Calculated properties

| Compound | Space group | Case | experiment | Method | Atomic volume [Å3/atom] |
|---|---|---|---|---|---|
| ordered Mg₀.₅Cd₀.₅SnO₃ | R3, No. 146 | - | - | DFT (PBEsol) | 12.1 |
| ZrMo₂N₃ | C2/m, No. 12 | - | - | DFT (PBE) | 10.8 |
| 2H-GaP | - | - | GaP (F-43m): volume 20.24 Å³/atom (diffraction) | PET-MAD-S 1.6 (machine-learned potential) | 20.2 |
| ordered Sn₀.₃Ge₀.₄Si₀.₃ | Cm, No. 8 | -2% biaxial strain in the (001) plane | - | DFT (PBEsol) | 24.3 |